At the PBE+D3(BJ) level, TaWS4 [P-6m2] shows an a-axis length of 3.228 angstrom, a c of 12.03 angstrom, a crystal density of 7.543 g cm⁻³ and a nearest-neighbor distance averaged over all atoms of 2.436 angstrom.

According to LDA, Ge2STe [Cm] ((100)-plane biaxial strain: -0.75%) has an a-axis length of 7.101 angstrom, a b lattice parameter of 3.927 angstrom, a c of 6.707 angstrom, a crystal density of 5.728 g cm⁻³, a nearest-neighbor distance averaged over all atoms of 2.574 angstrom and a shortest Ge–X distance (X in the first shell) of 2.485 angstrom.

At the r2SCAN level, Zr2CSn MAX phase [P6_3/mmc] ((0001)-plane biaxial strain: -0.75%) shows an a-axis length of 3.354 angstrom, a c of 14.72 angstrom, a crystal density of 7.254 g cm⁻³, a nearest-neighbor distance averaged over all atoms of 2.507 angstrom, a shortest C–X distance (X in the first shell) of 2.308 angstrom and a longest C bond length in the first coordination shell of 2.308 angstrom. As measured, unstrained Zr2CSn (211 MAX phase, P63/mmc) has a density of 7.16 g/cm³ (theoretical density from lattice parameters). As measured, unstrained Zr2CSn (P63/mmc) has a = 3.358 Å (powder).

At the PBEsol level, CaCdS2O8 [Amm2] (under uniaxial strain of +2.4% in the [100] direction) shows an a-axis length of 7.095 angstrom, a b lattice parameter of 6.899 angstrom, a c of 6.159 angstrom, a crystal density of 3.796 g cm⁻³, a nearest-neighbor distance averaged over all atoms of 1.635 angstrom and a shortest O–X distance (X in the first shell) of 1.483 angstrom.